Cs3ZnCl5 (space group I4/mcm), +1.5% uniaxial strain along [100], other dimensions held by HSE06@PBE => calculated smallest direct gap 5.830 eV
YGe2SbTe5 (space group P3m1) by hybrid DFT (HSE06) => calculated smallest direct gap 0.807 eV
ordered Cd0.5Hg0.25Zn0.25S (space group P3m1), +0.8% biaxial strain in the (0001) plane by HSE06@PBE => calculated smallest direct gap 1.584 eV
ordered Hf0.25Zr0.75O2 (space group R-3m) by hybrid DFT (HSE06) => calculated smallest direct gap 5.383 eV
RbLuAsI (space group R3m), at 1 GPa by SCAN => calculated smallest direct gap 2.419 eV
Sr3SSe2 (space group P-6m2) by HSE06@PBE => calculated smallest direct gap 3.523 eV
SnSi2O6 (space group C2) by DFT-PBEsol => calculated smallest direct gap 3.371 eV
SbScSe2Te, sheet by hybrid DFT (HSE06) => calculated smallest direct gap 1.064 eV
ordered CsSn2Cl2.5Br2.5 (space group Cm), +2.4% uniaxial strain along [100] by HSE06@PBE => calculated smallest direct gap 3.918 eV
ordered In0.125Al0.875N (space group Pm) by GLLB-SC => calculated smallest direct gap 4.179 eV
AlN, +1% uniaxial strain along [11-20] by DFT (r2SCAN) => calculated smallest direct gap 4.856 eV [measured: unstrained AlN (adamantine, P63mc): band gap = 6.2 eV (300 K)]
Ta2O5 (space group Cmmm) by PBE+U => calculated smallest direct gap 2.809 eV [measured: Ta2O5 (Amm2): band gap = 4.0 eV (powder, diffuse reflectance)]
ordered Ba0.5Sr0.5TiO3 (space group Cm) by hybrid DFT (HSE06) => calculated smallest direct gap 4.058 eV [measured: Ba0.5Sr0.5TiO3 (alloy, Pm-3m): smallest direct gap = 3.96 eV (film, optical transmittance)]
ordered MoS1.5Te0.5 (space group P3m1) by DFT-PBEsol => calculated smallest direct gap 0.995 eV
ordered Hf0.2Zr0.8O2 (space group I4/m), +0.5% biaxial strain in the (100) plane by hybrid DFT (HSE06) => calculated smallest direct gap 5.256 eV
cubic Sr2ZnMoO6, at 7.5 GPa by DFT-PBE => calculated smallest direct gap 2.310 eV
TiSnS4 (space group P-3m1), on the lattice of HfSnS4 by DFT-PBE => calculated smallest direct gap 0.505 eV
B1 SrTe, -2.4% biaxial strain in the (111) plane by PBE0 => calculated smallest direct gap 3.733 eV [measured: unstrained SrTe (Fm-3m): smallest direct gap = 3.6 eV (optical spectroscopy)]
Ta3VO10 (space group Pm) by TPSS => calculated smallest direct gap 2.237 eV
Ba2SnTiO6 (space group Amm2) by B3LYP => calculated smallest direct gap 4.130 eV
TlGaSSe, ultrathin sheet by hybrid DFT (HSE06) => calculated smallest direct gap 1.927 eV
SrPbTi2O6 (space group I-42m) by LAK => calculated smallest direct gap 2.587 eV
Sr2OCl2 (space group Cmmm), on the lattice of Ba2OCl2 by mBJ => calculated smallest direct gap 5.021 eV
Pb2SnI6 (space group P3m1), +3% biaxial strain in the (0001) plane by PBE0@PBE => calculated smallest direct gap 3.290 eV
laffittite (AgHgAsS3) by DFT (r2SCAN) => calculated smallest direct gap 1.556 eV [measured: band gap = 1.9 eV (powder)]
ordered LiTa0.5Nb0.5O3 (space group P4/m) by DFT (r2SCAN) => calculated smallest direct gap 2.772 eV
ordered Si1.5Ge1.5N4 (space group C2) by revPBE => calculated smallest direct gap 3.130 eV
CsKTe (space group F-43m), on the lattice of CsKSe by HSE06@PBE => calculated smallest direct gap 3.537 eV
ordered In0.75Al0.25N (space group Pm) by DFT-PBEsol => calculated smallest direct gap 0.356 eV
Li2SnF6 (space group P-31m), +1% uniaxial strain along [11-20], other dimensions held by hybrid DFT (HSE06) => calculated smallest direct gap 7.337 eV
cubic SrTiO3 (space group Pm-3m) by DFT-PBE => calculated smallest direct gap 2.156 eV [measured: smallest direct gap = 3.75 eV (cubic perovskite)]
ordered Cs0.5Rb0.5GeI3 (space group Pm) by DFT (r2SCAN) => calculated smallest direct gap 2.575 eV